DFT (PBE) gives CoNiC2 (P4/mmm) a density of states within about 0.2 eV of the Fermi level of 0.668 states/eV per atom, a mean Fermi velocity of 4.188 10⁵ m/s, a spin polarisation near the Fermi level of -23.50 % and a largest spin moment on one atom of 0.757 μB.
r2SCAN meta-GGA gives B2 RuAl (Pm-3m) a density of states within about 0.2 eV of the Fermi level of 0.749 states/eV per atom, a mean Fermi velocity of 5.860 10⁵ m/s, a shear modulus (Hill average) of 118.7 GPa, a Young's modulus (Hill average) of 302.6 GPa, an elastic constant C11 of 351.4 GPa and an elastic constant C12 of 160.3 GPa. When it is measured, the shear modulus is 106 GPa (polycrystal, experimental column of Table 8) and the Young's modulus is 271 GPa (polycrystal, experimental column of Table 8).
SCAN predicts that GePb3C3Sn (P3m1) (under an applied pressure of 6 GPa) has a density of states within about 0.2 eV of the Fermi level of 0.187 states/eV per atom.
DFT (PBE) gives TaPbSe2 (P-6m2) (under an applied pressure of 3 GPa) a density of states within about 0.2 eV of the Fermi level of 0.418 states/eV per atom and a mean Fermi velocity of 4.936 10⁵ m/s.
DFT (PBE) predicts that Mo2Ni (Fm-3m) has a density of states within about 0.2 eV of the Fermi level of 1.329 states/eV per atom.
DFT-LDA predicts that calcite-type FeBO3 (uniaxial strain ∥ [0001]: +1.6%) (remark: not the ground state) has a density of states within about 0.2 eV of the Fermi level of 0.384 states/eV per atom, a spin polarisation near the Fermi level of -29.39 % and a largest spin moment on one atom of 4.181 μB. In experiments on unstrained FeBO3 (R-3c), the ordered moment is 4.7 μB (for Fe, at 77 K).
PBE+D3(BJ) predicts that Pd3Bi2AlI2 (I-4m2) (under an applied pressure of 3 GPa) has a density of states within about 0.2 eV of the Fermi level of 0.352 states/eV per atom.
rev-vdW-DF2 gives SnHg3Se3Te (P4mm) a density of states within about 0.2 eV of the Fermi level of 0.358 states/eV per atom.
optB88-vdW predicts that HfCoGa5 (P4/mmm) (+1% biaxial strain in the (001) plane) has a density of states within about 0.2 eV of the Fermi level of 0.399 states/eV per atom, an energy relative to the unstrained cell of 1.833 meV/atom and a mean in-plane stress, positive in tension of 1.711 GPa.
DFT (PBEsol) gives CaZnSn2 (P4/mmm) a density of states within about 0.2 eV of the Fermi level of 0.477 states/eV per atom.
GFN1-xTB (tight binding) predicts that an atomically thin sheet of NbMoSe4 (-0.8% in-plane biaxial strain) has a density of states within about 0.2 eV of the Fermi level of 0.699 states/eV per atom, an energy relative to the unstrained cell of 0.855 meV/atom and a mean in-plane stress, positive in tension of -0.628 N/m.
revTPSS gives PdPtSbPb (P3m1) a density of states within about 0.2 eV of the Fermi level of 0.477 states/eV per atom and a mean Fermi velocity of 7.412 10⁵ m/s.
WC predicts that Y2AuP3 (P-6m2) (remark: doubtful) has a density of states within about 0.2 eV of the Fermi level of 0.408 states/eV per atom.
DFT (PBE) predicts that ordered Mg0.25Hg0.5Zn0.25O (Pmmm) (under an applied pressure of 8 GPa) has a density of states within about 0.2 eV of the Fermi level of 0.151 states/eV per atom.
DFT (PBE) gives Nd2VCrO6 (P4/mmm) a density of states within about 0.2 eV of the Fermi level of 1.531 states/eV per atom, a spin polarisation near the Fermi level of 80.86 % and a largest spin moment on one atom of 3.161 μB.
DFT (PBE) gives VPtNi (Imm2) a density of states within about 0.2 eV of the Fermi level of 0.792 states/eV per atom and a mean Fermi velocity of 3.626 10⁵ m/s.
DFT (PBEsol) gives PtIr2Al6 (Pmmm) (+1% biaxial strain parallel to (001)) a density of states within about 0.2 eV of the Fermi level of 0.409 states/eV per atom, an energy relative to the unstrained cell of 3.885 meV/atom and a mean in-plane stress, positive in tension of 3.455 GPa.
r2SCAN meta-GGA gives TaAlF5 (Immm) a density of states within about 0.2 eV of the Fermi level of 0.940 states/eV per atom.
r2SCAN meta-GGA gives ordered Sn0.375Si0.625 (R3m) (+2.4% biaxial strain parallel to (0001)) a density of states within about 0.2 eV of the Fermi level of 0.019 states/eV per atom.
DFT (PBEsol) gives FeCoNi2B2 (Fmm2) (+1.2% uniaxial strain along [010]) a density of states within about 0.2 eV of the Fermi level of 0.940 states/eV per atom, a spin polarisation near the Fermi level of -35.22 %, a largest spin moment on one atom of 1.847 μB, an energy relative to the unstrained cell of 0.887 meV/atom and a uniaxial stress, positive in tension of 2.985 GPa.
DFT (PBEsol) gives MnFe2 (Fmmm) (-4.5% biaxial strain in the (001) plane) a density of states within about 0.2 eV of the Fermi level of 1.164 states/eV per atom, a mean Fermi velocity of 3.370 10⁵ m/s, a spin polarisation near the Fermi level of 25.91 %, a largest spin moment on one atom of 1.945 μB, an energy relative to the unstrained cell of 77.94 meV/atom and a mean in-plane stress, positive in tension of -28.76 GPa.
DFT (PBEsol) predicts that HfZr2CN2 (P3m1) (-1.2% uniaxial strain along [0001]) has a density of states within about 0.2 eV of the Fermi level of 0.281 states/eV per atom, an energy relative to the unstrained cell of 2.096 meV/atom and a uniaxial stress, positive in tension of -4.678 GPa.
r2SCAN+rVV10 gives CoSiH3 (Cmcm) (under an applied pressure of 4 GPa) a density of states within about 0.2 eV of the Fermi level of 0.091 states/eV per atom.
DFT (PBEsol) gives an atomically thin sheet of VSSe a density of states within about 0.2 eV of the Fermi level of 0.520 states/eV per atom, a spin polarisation near the Fermi level of -11.09 %, a mean in-plane Young's modulus of the sheet of 89.11 N/m and a largest spin moment on one atom of 0.730 μB.